DFT results

Crystal	Symmetry	System	Method	Remark	top zone-centre optical mode [1/cm]	measured
CaO	-	uniaxially strained by +1.6% along [110]	r2SCAN	without LO-TO splitting	293	unstrained CaO (Fm-3m): highest zone-centre phonon = 295 cm⁻¹ (infrared dielectric response)
1T-HfS2	-	under an applied pressure of 2 GPa	PET-OMAD-S+D3(BJ) (machine-learned potential)	without LO-TO splitting	346	HfS2 (1T, P-3m1) at ambient pressure: highest zone-centre phonon = 337.4 cm⁻¹ (single crystal, 300 K, Raman scattering)
Re2VNb	Fm-3m, No. 225	-	PBEsol	without LO-TO splitting	264	-
PdTe2	P-3m1, No. 164	uniaxially strained by -2.25% along [0001]	HSE06	without LO-TO splitting	187	-
ZrPtS2Te2	P3m1	-	r2SCAN+rVV10	without LO-TO splitting	309	-
MgC2	P42/mnm, No. 136	(110) plane strained biaxially by +1.6%, remaining dimensions unchanged	PBEsol	without LO-TO splitting	1946	-
FeZnSn2O6	R3	-	SevenNet-l3i5 (machine-learned potential)	without LO-TO splitting	555	-
HfAg2Se3	Imm2, No. 44	-	r2SCAN	without LO-TO splitting	254	-
ordered Ga0.25Al0.75P0.25As0.75	Cm, No. 8	(010) plane strained biaxially by -1.5%, remaining dimensions unchanged	r2SCAN	without LO-TO splitting	437	-
ZrMoS4	Pmmn	+2.4% uniaxial strain along [100]	r2SCAN+D3(BJ)	without LO-TO splitting	387	-
CsIrS2	R3m	-	r2SCAN	without LO-TO splitting	342	-
Al2AuAgO4	P-6m2, No. 187	uniaxially strained by +2% along [0001]	PBEsol	without LO-TO splitting	761	-
InCdSr	C2/m, No. 12	-	PBEsol	without LO-TO splitting	141	-
SrO3	Aea2, No. 41	-	r2SCAN+D4	without LO-TO splitting	920	-
AuBiOSe	Cmme	-	LDA	without LO-TO splitting	416	-
ordered Ba2Mg0.5Zn0.5	P4/mmm, No. 123	-	HISS	without LO-TO splitting	160	-